Computed values

Crystal, Symmetry, System, Method, Remark, Result, experimental value
TiNbSi4, F222, "titanium-site zirconium, 25% Zr", LDA, -, lattice parameter a 4.789 angstrom; lattice parameter b 8.253 angstrom; unit-cell parameter c 8.574 angstrom; mean dopant–neighbour distance over the 14 closest atoms 2.863 angstrom; change in average atomic volume 2.055 %, -
InAl2As3, I-4m2, -, PBEsol, doubtful, "relative permittivity εr (electronic contribution, averaged over directions) 11.10; long-wavelength index of refraction (isotropic average) 3.332", -
Ti2CrN3, C2/m, -, PBE, -, magnetic moment per atom 0.32 μB/atom, -
SnSi5Ge6, Pmm2, -, PBEsol, -, lattice parameter a 3.980 angstrom; lattice parameter b 11.96 angstrom; unit-cell parameter c 5.614 angstrom, -
Si3Ge5, P-43m, -, LDA, -, bulk modulus B 83 GPa, -
(100)-oriented Ge3Si2C surface, Imm2, 7.3 Å film, r2SCAN, -, E_surf 1.24 J/m2, -
CdSnIBr3, Cm, -, HSE06@PBE, -, computed Eg 2.76 eV, -
rock-salt ScN, Fm-3m, "Gd substituting for Sc, 1 in 16", PBE, -, net spin magnetization integrated over the cell 6.997 Bohr magnetons; highest spin magnetic moment among all atomic sites 6.731 Bohr magnetons, -
(11-20)-oriented Ga3P2As surface, P3m1, 3.9 Å film, LDA, -, computed Eg 1.73 eV, -
WMoS4, P-6m2, "neutral interstitial molybdenum, 24-atom cell, from the pure elements", PBE+D3(BJ), -, formation enthalpy 2.32 eV, -
HfNbMo2Co4Si4, Pm, -, LDA, -, formation energy -0.76 eV atom⁻¹, -
YScIn2N4, P4/mmm, -, PBEsol, -, lattice parameter a 3.304 angstrom; unit-cell parameter c 9.324 angstrom, -
Rb4PdPtC4, C2/m, -, r2SCAN, doubtful: it includes the strain energy of another functional's geometry, formation energy -0.14 eV atom⁻¹, -
ThCr2Si2-type BaPd2As2, -, "neutral barium vacancy, 25-atom cell", PBE, -, electronic DOS in a window of about ±0.4 eV centered on the Fermi energy 0.566 states/eV per atom, -
L12 Fe3Ga, Pm-3m, -, PET-OMat-S (machine-learned potential), -, mean atomic volume 12.2 Å3/atom, volume = 12.67 Å³/atom (diffraction)
(010)-oriented InGa2Al2As5 surface, Cm, 4.1 Å film, HSE06@PBE, -, computed Eg 2.40 eV, -